The (010) surface of Bi4S3Te3 (space group Cm) (6.3 Å film) was studied in r2SCAN meta-GGA (remark: doubtful: it includes the strain energy of another functional's geometry), where its specific surface energy equals 0.41 J m-2.

the rhombohedral ordered CdS₀.₇₅Te₀.₂₅ (112̄0) surface (space group R3̄m, rhombohedral) (5.8 Å film) was studied in AM05, where its electronic density of states near the Fermi level (within about 0.2 eV) equals 0.395 states/eV per atom.

Within GGA-PBEsol, Zn substituting for Co (4-fold site) in Co3O4 (space group Fd-3m) (1 in 12) is found to have a theoretical gap between the highest occupied and lowest unoccupied levels of 0.102 eV.

Within PET-MAD-S 1.6 (machine-learned potential), Zr2NbSiN2 (space group Cm) is found to have a ΔEf of -0.93 eV atom⁻¹.

Li2HOI (space group Pnma) was studied in MACE-MPA-0 (machine-learned potential), where its volume per atom equals 20.3 A^3/atom. Measurements on Li2HOI (Pnma) find a volume of 19.12 Å³/atom (diffraction).

Within r2SCAN meta-GGA, germanium-site silicon in tetragonal Ge₂HfS₂Zr (space group P4mm, tetragonal) (25% Si) is found to have an a of 3.601 Å, a lattice parameter c of 8.018 Å, a mean distance between the dopant and its 8 nearest neighbours of 2.685 Å and a relative change in mean atomic volume of -1.105 %.

monoclinic Cd₂Mg₃Te₆Zn (space group Cm, monoclinic) was studied in GGA-PBEsol, where its ΔEf equals -0.60 eV atom⁻¹.

Within ADP (force field), cubic Ta (tantalum metal) (space group Im3̄m, cubic) is found to have a volume per atom of 18.0 A^3/atom. Experiment gives it a volume of 18.01 Å³/atom (diffraction).

The neutral vacancy in α-germanium (32-atom cell) was studied in GGA-PBE, where its largest local magnetic moment (spin contribution) equals 0.000 Bohr magnetons.

The (001) surface of rock-salt PbTe (space group Fm-3m) (9.8 Å film) was studied in PET-MAD-S 1.6 (machine-learned potential), where its specific surface energy equals 0.28 J m-2.

Silicon-site aluminum (next to 1 Co, 6 Ni and 6 Si) in rhombohedral CoNi₃Si₄ (space group R3, rhombohedral) (6.25% Al) was studied in DFT-LDA (remark: doubtful: the average over energy may be far from the value at the Fermi level itself, and can even change the other way), where its electronic density of states near the Fermi level (within about 0.4 eV) equals 0.345 states/eV per atom.

Ruthenium-site cobalt (next to 6 Ge, 6 Ru and 1 Si) in rhombohedral ordered RuGe₀.₇₅Si₀.₂₅ (space group R3, rhombohedral) (1 in 16) was studied in GGA-PBEsol, where its cell spin magnetic moment equals 1 Bohr magnetons and its largest local magnetic moment (spin contribution) equals 0.730 Bohr magnetons.